Calculated properties

Calculations on the (110) ZnAgGd2 surface in P4/mmm (d_slab = 5.1 Å) with HSE yield a density of states N(E) averaged over approximately EF ± 0.2 eV of 0.686 states/eV per atom, a spin polarization P close to the Fermi level of 38.79 % and a largest single-site spin moment (m_max) of 7.461 Bohr magnetons.
Calculations on C substituting for Ge in MgGeO3 ilmenite (1-in-8 replacement) with evGW@r2SCAN yield a theoretical largest eigenvalue gap in the neighborhood of the Fermi level of 6.578 eV and a theoretical occupied-unoccupied gap of 6.578 eV. As measured, undoped MgGeO3 (Pbca) has an optical gap of 5.68 eV (polycrystal, 295 K, diffuse reflectance).
With r2SCAN+rVV10, we obtain for As substituting for Zn in LiNbO3-type ZnGeO3 in R3c (1-in-8 replacement) (remark: doubtful: it includes the strain energy of another functional's geometry) an energy of substitution of 4.56 eV.
With r²SCAN, we obtain for the (11-20) RuPbTeO6 surface in P312 (d_slab = 5.3 Å) a largest single-site spin moment (m_max) of 0.000 Bohr magnetons.
With GGA-PBEsol, we obtain for B substituting for C (next to 3 Nb and 3 Zr) in Al2Nb3ZrC2 in P3m1 (1-in-8 replacement) (remark: doubtful) an energy of substitution of 0.84 eV.
Calculations on a neutral Pb antisite on the Te site in Pb4SSe2Te in P2/m (32 atoms/cell) with HSE (remark: doubtful: the moment doesn't fit the electron count, so bands are partly filled on this k-mesh) yield a theoretical occupied-unoccupied gap of 0.000 eV, a net magnetic moment of the simulation cell (spin only) of 1.5 Bohr magnetons and a largest single-site spin moment (m_max) of 0.388 Bohr magnetons.
With PBEsol+D3, we obtain for ZnCdMgO3 in P2/m (remark: doubtful: it includes the strain energy of another functional's geometry) an E_form of -1.92 eV atom⁻¹.
Calculations on Bi substituting for Nb (site 5 of 5) in CrNb5CN5 in Pm (1-in-10 replacement) with MS0 (remark: not the ground state; doubtful: it includes the strain energy of another functional's geometry) yield an energy of substitution of 6.41 eV.
Calculations on the (110) surface of Co4Pt in I4/m (12.0 Å film) with r²SCAN yield a density of states N(E) averaged over approximately EF ± 0.2 eV of 0.869 states/eV per atom, a spin polarization P close to the Fermi level of -69.45 % and a largest single-site spin moment (m_max) of 2.141 Bohr magnetons.
With r²SCAN, we obtain for Zr3NbC2N2 in R-3m an E_form of -1.45 eV atom⁻¹.
Calculations on the (010) surface of MoInO4 in Cmmm (6.8 Å film) with vdW-DF-C09 yield a largest single-site spin moment (m_max) of 0.527 Bohr magnetons.
Calculations on the (010) Al4Ni2ScCa surface in Amm2 (d_slab = 6.0 Å) with PET-OMat-S (machine-learned potential) yield a surface energy γ of 1.36 J m-2.
With HISS, we obtain for the (100) AgEuSeF surface in P4/nmm (d_slab = 10.2 Å) a largest single-site spin moment (m_max) of 6.864 Bohr magnetons.
Calculations on O substituting for N (next to 6 W) in W3V2C2N3 in P3m1 (1-in-12 replacement) with HSE yield a density of states N(E) averaged over approximately EF ± 0.4 eV of 0.224 states/eV per atom.
Calculations on In3Zn3Sc2 in Pmmm with MACE-MPA-0 (machine-learned potential) yield a bulk modulus K of 65 GPa.
With SevenNet-l3i5 (machine-learned potential), we obtain for Ni4CuRh3 in Cmmm a volume per atom of 12.3 Å3/atom.
Calculations on a sheet of SnGeTe2 in Pmc21 (3 layers) with rVV10 (remark: doubtful) yield a VBM depth below vacuum of 3.96 eV.
With r²SCAN, we obtain for NiCu5Al4 in Cm a volume per atom of 13.1 Å3/atom.
With MGGAC, we obtain for Cu substituting for Si in gupeiite (Fe3Si) (1-in-8 replacement) a density of states N(E) averaged over approximately EF ± 0.4 eV of 0.747 states/eV per atom, a spin polarization P close to the Fermi level of -47.85 %, a net magnetic moment of the simulation cell (spin only) of 54.06 Bohr magnetons and a largest single-site spin moment (m_max) of 2.581 Bohr magnetons.
With mBEEF, we obtain for Br substituting for S in La8AsTe4S3 in R-3m (1 in 6) a density of states N(E) averaged over approximately EF ± 0.4 eV of 0.494 states/eV per atom.
Calculations on Zr2BrCl3I4 in P1 with HSE06+D3 yield a mass density of 3.863 g/cm3, a mean nearest-neighbor separation of 2.557 Å, a cell length a of 7.055 Å, a cell length b of 7.784 Å, a c-axis lattice parameter of 7.797 Å and a ⟨dNN⟩ for Br of 2.475 Å.
With HSE, we obtain for orthorhombic InAgS2 a volume per atom of 24.8 Å3/atom. When it is measured, the volume is 24.22 Å³/atom (diffraction).
With MACE-MPA-0 (machine-learned potential), we obtain for the (10-10) Ni5Ir surface in P-62m (d_slab = 15.0 Å) a surface energy γ of 2.36 J m-2.
With r²SCAN, we obtain for the (001) surface of Hf8Al in I4/mmm (6.4 Å film) a work function Φ of 3.83 eV.
With WC, we obtain for the (100) NbZrNO3 surface in P21 (d_slab = 10.0 Å) an electron affinity of 4.17 eV.
Calculations on Tl substituting for Ga (next to 2 Ga, 6 Zn and 4 Zr) in Ga3Zn3Zr2 in Pmmm (1-in-12 replacement) with SG4 yield a density of states N(E) averaged over approximately EF ± 0.4 eV of 0.268 states/eV per atom.
Calculations on a neutral Ru antisite on the In site in BiIn2RuO8 in Cmmm (24 atoms/cell) with r2SCAN+D3(BJ) (remark: doubtful: the cells may be in different spin or electronic states, so their differences needn't come from the stated change) yield a net magnetic moment of the simulation cell (spin only) of 6.973 Bohr magnetons and a largest single-site spin moment (m_max) of 1.642 Bohr magnetons.
Calculations on Sb substituting for Si (site 5 of 5) in Ru8GeSi7 in P4/mmm (doped with 7.14% antimony) with r²SCAN yield a cell length a of 4.173 Å, a c-axis lattice parameter of 11.79 Å, a ⟨d⟩ from the doped site to its 8 NNs of 2.611 Å and a per-atom volume change ΔV/V0 of 2.560 %.
With r²SCAN, we obtain for the (100) Al2Ag4La surface in I4/mmm (d_slab = 10.4 Å) (remark: doubtful) a density of states N(E) averaged over approximately EF ± 0.2 eV of 0.493 states/eV per atom.
With r²SCAN, we obtain for C substituting for N (site 5 of 7) in Al4Ga2InN7 in R3m (1-in-21 replacement) a cell length a of 3.170 Å, a c-axis lattice parameter of 55.19 Å, a ⟨d⟩ from the doped site to its 4 NNs of 2.055 Å and a per-atom volume change ΔV/V0 of 0.441 %.
Calculations on Ag2SiSeTe2 in Cmc21 with DFT-LDA yield a theoretical Eg^dir of 0.559 eV.
Calculations on Ti substituting for Sc in Sc6TeO12 in R-3 (1 in 12) with r2SCAN+rVV10 (remark: doubtful: the cell isn't fully relaxed) yield a net magnetic moment of the simulation cell (spin only) of 1 Bohr magnetons and a largest single-site spin moment (m_max) of 0.154 Bohr magnetons.